First-principles data

titanium(II) telluride [P6_3/mmc] by r2SCAN → Ti-3d N(EF) per eV per Ti atom 0.84, Te-5s N(EF) per eV per Te atom 0.004, Te-5p N(EF) per eV per Te atom 0.084
CoLiCsBr4 [P2_1/m] by r²SCAN+U+rVV10 → computed electronic band gap 2.74 eV
Al3CuY3Ge2 [P-62m] by r2SCAN → closest Cu–Al contact distance 2.63 angstrom, closest Al–Ge contact distance 2.76 angstrom, closest Y–Cu contact distance 2.82 angstrom
Mg3Au4Zn2 [C2/m] by r2SCAN → unscreened intraband plasma energy 7.26 eV, smallest principal value of unscreened ħω_p 6.71 eV, first (lowest) plasmon energy 9.32 eV, −ε1/ε2 at 633 nm 1.3, solar absorptance at zero transmittance 21 %, visible light transmittance of a 10 nm film 25 %
C12H34Gd2N2O26P4 [P-1] by r²SCAN+rVV10 → cell volume per atom 9.2 Å3/atom; vs observed: volume 9.55 Å³/atom (293 K, diffraction)
Cu3BaNa4F12 [Im-3] by r²SCAN+U → closest Cu–F contact distance 1.90 angstrom, closest Na–F contact distance 2.22 angstrom, closest Ba–F contact distance 2.89 angstrom
InSr2O3Br [P4/nmm] by r²SCAN+rVV10 → magnitude of CQ(Br) 15.5 MHz, highest nuclear quadrupole resonance frequency of bromine 7.77 MHz
NaCsGeF6 [Pbcm] by HSE06 → computed smallest valence-to-conduction band separation at the same k-point 8.51 eV, computed Eg^SOC 8.48 eV